First-principles data

In experiments on K2SO4 (Pnma), the volume is 15.22 Å³/atom (100 K, diffraction). With optB86b-vdW, we obtain for K2SO4 (space group #62) a volume of 15.3 Å³/atom. In experiments on RhSe2 (Pa-3), the volume is 17.84 Å³/atom (diffraction). Calculations on pyrite-type RhSe2 (space group Pa-3) with BEEF-vdW yield a volume of 19.3 Å³/atom. When Zr (P63/mmc) is measured, the volume is 23.28 Å³/atom (diffraction). Calculations on hcp Zr with r2SCAN+D3 yield a volume of 23.1 Å³/atom. When FeTe (P63/mmc) is measured, the volume is 17.67 Å³/atom (diffraction). Calculations on PbO-type FeTe with r2SCAN meta-GGA yield a volume of 26.7 Å³/atom. In the lab, SmPd2Al3 (P6/mmm) shows a volume of 17.76 Å³/atom (diffraction). Calculations on SmPd2Al3 (space group #191) with revTPSS yield a volume of 17.6 Å³/atom. Experimentally, K2SiO3 (P21/c) has a volume of 16.80 Å³/atom (diffraction). With rev-vdW-DF2, we obtain for K2SiO3 (space group #14) a volume of 16.7 Å³/atom. Experimentally, Ti2CS (P63/mmc) has a volume of 12.49 Å³/atom (diffraction). Calculations on H-phase Ti2CS with GGA-PBEsol yield a volume of 12.1 Å³/atom. Experiment gives Th2Se5 (Pbcn) a volume of 24.07 Å³/atom (diffraction). With r2SCAN meta-GGA, we obtain for Th2Se5 (space group #60) a volume of 24.7 Å³/atom. Calculations on half-Heusler ErPdSb with optB88-vdW yield a volume of 23.4 Å³/atom. Experiment gives Fe3Al2Si4 (Cmcm) a volume of 12.81 Å³/atom (293 K, diffraction). Calculations on Fe3Al2Si4 (space group Cmcm) with RPBE yield a volume of 12.7 Å³/atom. Measurements on Cs2HgSe2 (Pbam) find a volume of 39.83 Å³/atom (100 K, diffraction). With DFT-LDA, we obtain for Cs2HgSe2 (space group #55) a volume of 37.1 Å³/atom. As measured, LiNbO3 (R3c) has a volume of 10.62 Å³/atom (diffraction). With r2SCAN+D4, we obtain for ferroelectric LiNbO3 (space group R3c) a volume of 10.5 Å³/atom. In the lab, InTaO4 (P2/c) shows a volume of 11.98 Å³/atom (diffraction). With HSE06+D3, we obtain for wolframite InTaO4 a volume of 11.8 Å³/atom. Experiment gives Cs2NaFeCl6 (Fm-3m) a volume of 27.64 Å³/atom (300 K, diffraction). Calculations on double perovskite Cs2NaFeCl6 with RPBE yield a volume of 32.0 Å³/atom. Calculations on BeAl6O10 (space group #14) with revPBE+D3 yield a volume of 8.7 Å³/atom. As measured, V (Im-3m) has a volume of 13.86 Å³/atom (diffraction). With SCAN, we obtain for bcc V a volume of 13.2 Å³/atom. With r2SCANh, we obtain for HfAg (space group #129) a volume of 19.4 Å³/atom. In the lab, GaBr3 (P21/c) shows a volume of 32.76 Å³/atom (diffraction). With rVV10, we obtain for GaBr3 (space group #14) a volume of 31.7 Å³/atom. Experimentally, Zr3N4 (I-43d) has a volume of 10.94 Å³/atom (diffraction). With MS2, we obtain for c-Zr3N4 a volume of 10.9 Å³/atom. In the lab, Eu2W3O12 (C2/c) shows a volume of 13.89 Å³/atom (diffraction). With HSEsol, we obtain for Eu2W3O12 (space group C2/c) a volume of 13.6 Å³/atom. As measured, LaPd3 (Pm-3m) has a volume of 18.85 Å³/atom (diffraction). With HSEsol, we obtain for L12 LaPd3 (space group Pm-3m) a volume of 17.9 Å³/atom. In experiments on SrSO4 (Pnma), the volume is 12.79 Å³/atom (diffraction). With vdW-DF2, we obtain for celestine (SrSO4) a volume of 13.7 Å³/atom. As measured, Dy4GaSbS9 (Aea2) has a volume of 21.73 Å³/atom (293 K, diffraction). Calculations on Dy4GaSbS9 (space group Aea2) with GGA-PBE yield a volume of 22.2 Å³/atom. In the lab, S (R-3) shows a volume of 24.10 Å³/atom (diffraction). Calculations on rhombohedral S with r2SCAN0 yield a volume of 25.8 Å³/atom.